FeCrO3 in Pna21 by r2SCAN+U -> calculated E_gap 2.12 eV; vs measured: FeCrO3 (alloy, R-3c): band gap = 1.67 eV (diffuse reflectance at room temperature)
In4S3 in Pnnm, temperature: 600, bands: hse06, carriers: holes, doping: 19 by strained cells' levels (r2SCAN, without spin-orbit coupling) -> hole deformation potential Ξh 2.6 eV
CrZrSbO6 in P-31c by r2SCAN+U -> formation energy per atom -2.57 eV/atom
CaSi2B2O8 in P-1 by r²SCAN -> density 3.77 g/cc, E_compound − E_competing phases 161 meV/atom, cohesive energy 6.37 eV/atom; vs measured: CaSi2B2O8 (danburite, Pnma): density = 3 g/cm³ (single crystal)